First-principles data

SevenNet-0 (machine-learned potential) run on FePt2Hg (P4/mmm, tetragonal) finished: lowest optical phonon at the zone centre (negative if imaginary) = 34.63 cm⁻¹
LDA run on NiHgAl4 (R-3m, rhombohedral) finished: calculated band gap = 0.0 eV
r2SCAN run on PdAu2Cu3Sn6 (R3) finished: density = 9.542 g/cm³, mean distance to the nearest neighbour = 2.638 Å, lattice constant a = 7.284 Å, lattice constant c = 15.94 Å, mean distance from Au to its 8 nearest neighbours = 2.787 Å, mean distance from Pd to its 8 nearest neighbours = 2.728 Å
PBEsol run on KInSn (F-43m), Ge substituting for In, 1 in 8 finished: density of states within about 0.4 eV of the Fermi level = 0.159 states/eV per atom
r2SCAN+D3(BJ) run on Mo2SSe3 (P3m1) finished: lattice constant a = 3.267 Å, lattice constant c = 12.83 Å
LDA run on NbMoSe3Te (P3m1, trigonal), point defect Va_{Se} (q = 0) (site 2 of 3), biaxial ε_∥ = +0.8%, (0001) plane in the ordered lattice's basis, cell size 24 atoms (remark: doubtful) finished: density of states within about 0.4 eV of the Fermi level = 0.338 states/eV per atom
AM05 run on 2H-aluminum phosphide (10-10) surface, thickness t = 10.0 Å finished: calculated band gap = 1.8 eV [observed: bulk AlP (F-43m): band gap = 2.45 eV (300 K, indirect absorption edge)]
SCAN run on gallium bismuthide (GaBi), thin (110)-oriented layer, thickness t ≈ 13 Å finished: work function = 4.3 eV
PBE run on α-hafnium nitride chloride, two-dimensional crystal, number of layers: 1 (remark: doubtful: it includes the strain energy of another functional's geometry) finished: energy of formation = -1.9 eV per atom
PBEsol run on SnSi7 (P-4m2, tetragonal), point defect Ga_{Si} (site 3 of 4), 1 in every 28 substituted (remark: doubtful: it includes the strain energy of another functional's geometry) finished: substitution energy = 0.5 eV
HSE06 run on Bi4Sb2Se6Te3, two-dimensional crystal (remark: doubtful: it includes the strain energy of another functional's geometry) finished: energy of mixing from Bi2Se2Te and Sb2Se2Te as such sheets = -4.488 meV/atom
r2SCAN run on Ta2AsP (Imm2, orthorhombic) finished: density of states within about 0.2 eV of the Fermi level = 0.123 states/eV per atom
PW91 run on Sn2Te2SSe (Cm, monoclinic) finished: density of states within about 0.4 eV of the Fermi level = 0.374 states/eV per atom
r2SCAN run on V2CN (P4/mmm, tetragonal), point defect P_{C}, 1 in every 8 substituted finished: density of states within about 0.4 eV of the Fermi level = 0.658 states/eV per atom
PBE run on PdNiSi2 (Pmc2_1, orthorhombic) finished: lattice constant a = 3.396 Å, lattice constant b = 5.931 Å, lattice constant c = 5.412 Å, density = 6.740 g/cm³, mean distance to the nearest neighbour = 2.349 Å, shortest distance between two atoms = 2.325 Å
r2SCAN run on ZrTiHf2C2N2 (P4/mmm, tetragonal), point defect Va_{C} (q = 0), 32-site supercell, all Δμ = 0 relative to the elemental phases finished: defect formation energy = 2.0 eV